DFT results

formula & space group & case & observed & functional & remark & result \\
\hline
Hf2WAl3 & R-3m & - & - & mBEEF & - & DOS near EF (about ±0.2 eV) 0.620 states/eV per atom \\
CdHg5Se2Te4 & Cm & at 3 GPa & - & HSE06 & - & cell volume per atom 31.3 A^3/atom \\
Cu2Ga2Te3Se & C2 & - & - & r²SCANh & doubtful: it includes the strain energy of another functional's geometry & mixing energy relative to CuGaSe2 and CuGaTe2 in the I-42d structure 12.31 meV atom⁻¹ \\
NaInZrSe3 & P21/m & - & - & HSE06 & - & E_f -1.18 eV atom⁻¹ \\
RuO2 & P42/mnm & +1% uniaxial strain along [100] & unstrained RuO2 (P42/mnm): volume 10.45 Å³/atom (diffraction) & r2SCAN & - & cell volume per atom 10.4 A^3/atom \\
CoMnCr4Se8 & F-43m & - & - & r2SCAN & not the ground state & magnetic moment 1.43 μB per atom \\
Li3MoO3F3 & R3 & - & - & r2SCAN & - & theoretical band gap 4.45 eV \\
BaNi2Si2O7 & I4/mmm & - & - & r2SCAN & not the ground state & E_f -2.14 eV atom⁻¹ \\
NaBrF2 & P63/mmc & at 4 GPa & - & PET-OMAD-S (machine-learned potential) & - & cell volume per atom 16.1 A^3/atom \\
Zr5Hg & P4/mmm & - & - & PBEsol & - & frequency of the lowest Γ-point optical mode (negative values denote imaginary frequencies) 51.96 cm⁻¹ \\
SrPbP & P4/nmm & - & - & OFR2 & - & DOS near EF (about ±0.2 eV) 0.263 states/eV per atom \\
Ge2Te5 & C2/m & on the lattice of Sn2Te5 & - & HSE06 & - & theoretical band gap 1.04 eV \\
VCrNi10 & C2/m & - & - & N12 & - & cell volume per atom 10.6 A^3/atom \\
MgB2GeO6 & R-3 & +3% biaxial strain in the (11-20) plane & - & PBEsol & - & total (electronic + ionic) dielectric constant 9.7 \\
ordered Cd0.6Zn0.4Se0.8Te0.2 & Imm2 & - & - & PBEsol & - & theoretical band gap 0.30 eV \\
MnCoZn4 & P4/mmm & - & - & PBEsol & - & density 8.271 g/cm³; average nearest-neighbor distance ⟨dNN⟩ 2.508 angstrom; cell length a 2.753 angstrom; unit cell dimension c 9.942 angstrom; mean bond length between the Co site and its 12 nearest neighbours 2.548 angstrom \\
ordered W0.5Mo0.5Rh3 & P-6m2 & - & - & r2SCAN & - & DOS near EF (about ±0.2 eV) 0.770 states/eV per atom \\
Ga3VO7 & R3m & +2% biaxial strain in the (11-20) plane & - & PBEsol & - & total energy per atom referenced to zero strain 6.450 meV atom⁻¹; average in-plane stress (tensile positive) 4.356 GPa \\
HfTiMoNi & P4mm & - & - & r2SCAN & - & E_f -0.24 eV atom⁻¹ \\
LaNbS4 & P2/c & - & - & r²SCAN+SOC & - & cell volume per atom 23.7 A^3/atom \\
NbPt3 & Pm-3m & - & - & CHGNet 0.3.0 (machine-learned potential) & - & frequency of the lowest Γ-point optical mode (negative values denote imaginary frequencies) 26.40 cm⁻¹ \\
Na2MgZnSbAs & Pmm2 & - & - & r²SCAN+D3(BJ) & doubtful: it includes the strain energy of another functional's geometry & mixing energy relative to Na2MgZnAs2 and Na2MgZnSb2 in the P-4m2 structure 14.50 meV atom⁻¹ \\
Zr2Ti3WC6 & P4/mmm & - & - & optB86b-vdW & - & theoretical band gap 0.00 eV \\
Sr2MgPbS4 & P2/m & - & - & GLLB-SC & - & electron effective mass m* 0.42 m0 \\
RbCrF6 & R-3 & -3.6% biaxial strain in the (0001) plane, other dimensions held & - & HSE06 & - & frequency of the lowest Γ-point optical mode (negative values denote imaginary frequencies) -253.3 cm⁻¹ \\
IrRh & R-3m & - & - & PET-OMAD-S (machine-learned potential) & - & cell volume per atom 13.8 A^3/atom \\
chalcopyrite BeGeN2 & - & +2.4% biaxial strain in the (001) plane & - & PBEsol on HSE06 bands with spin–orbit coupling & - & one-third of the trace of the electron mobility tensor at 300 K 683.1 cm²/(V s); mean mobility of electrons parallel to the strained plane at T = 300 K 829.9 cm²/(V s); μe,⊥(300 K) along the strain-plane normal 389.5 cm²/(V s); directionally averaged hole mobility at 300 K 153.5 cm²/(V s); average hole mobility in the strained plane at 300 K 134.0 cm²/(V s); component of the hole mobility tensor normal to the strained plane at 300 K 192.5 cm²/(V s) \\
ordered CaCd0.5Zn0.5Se2 & R3m & - & - & PBEsol & without LO-TO splitting & highest-frequency Γ mode without LO–TO splitting 266 cm⁻¹ \\
La2Ag4ZnIn3 & Amm2 & +6.75% shear strain between [100] and [010] & - & r2SCAN & - & frequency of the lowest Γ-point optical mode (negative values denote imaginary frequencies) 18.27 cm⁻¹ \\
ZnInAlS4 & I-4 & - & - & r2SCAN & - & total (electronic + ionic) dielectric constant 8.3 \\
MgScPtCu & F-43m & - & - & PBEsol & - & frequency of the lowest Γ-point optical mode (negative values denote imaginary frequencies) 92.95 cm⁻¹; electron-phonon coupling parameter 0.402; electron mean free path at 300 K 6.753 nm \\
Co2NiAl2 & R3m & - & - & r2SCAN & - & magnetic moment 0.53 μB per atom \\